Within PW91, Li2In (Cmcm) is found to have a volume of 19 Å³ per atom.

Within PET-OMAD-S+D3(BJ) (machine-learned potential), MoHfO₅ (No. 6) (-3% uniaxial strain along [100]) is found to have an energy relative to the unstrained cell of 5.681 meV/atom and a uniaxial stress, positive in tension of -4.689 GPa.

Within PBEsol, AuIrLi (No. 74) (-3.6% uniaxial strain along [100]) is found to have a lattice constant a of 4.699 Å, a lattice constant c of 7.918 Å, a density of 12.95 g/cm³, a mean distance to the nearest neighbour of 2.631 Å, a shortest distance from Ir to its first shell of neighbours of 2.349 Å and a longest distance from Ir to its first shell of neighbours of 2.676 Å.

Within r2SCAN+rVV10, a sheet of VSeTe (+3% uniaxial strain along a shortest lattice vector, other dimensions held) is found to have an ionization energy of 5.7 eV.

Within PBEsol, SnCs₂GeI₆ (No. 123) is found to have a formation energy of -1.0 eV per atom.

RhNiAl2 (C2/m) was studied in PBE, where its calculated band gap equals 0.0 eV.

SnGeBi₄S₈ (No. 12) was studied in LDA (remark: doubtful), where its hole mass (harmonic mean over directions) equals 0.435 m_e.

Within HSE06@PBE, CdBeSeS (No. 25) is found to have a calculated smallest direct gap of 2.523 eV.

In₄TeSeS₂ (No. 156) was studied in PBE+D3(BJ), where its shear modulus (Hill average) equals 14.54 GPa, its Young's modulus (Hill average) equals 37.05 GPa, its elastic constant C11 equals 62.86 GPa, its elastic constant C12 equals 20.98 GPa and its elastic constant C13 equals 14.10 GPa.

Within PBEsol+SOC, rock-salt germanium selenide (No. 225) (at 2 GPa) (remark: doubtful: the gap is so narrow that the bands may be crossed or inverted) is found to have a calculated smallest direct gap of 0.109 eV. Experiment gives GeSe (Pnma) at ambient pressure a smallest direct gap of 1.15 eV (single crystal, room-temperature absorption).

Within PBEsol, spinel magnesium indium oxide (No. 227) is found to have a density of 5.919 g/cm³, a mean distance to the nearest neighbour of 2.073 Å, a lattice constant a of 8.936 Å and a mean distance from the In site to its 6 nearest neighbours of 2.180 Å. Measurements on it find a = 8.81 Å (spinel, inverse spinel).

WTa₅C₆ (No. 12) was studied in optB88-vdW, where its volume equals 11 Å³ per atom.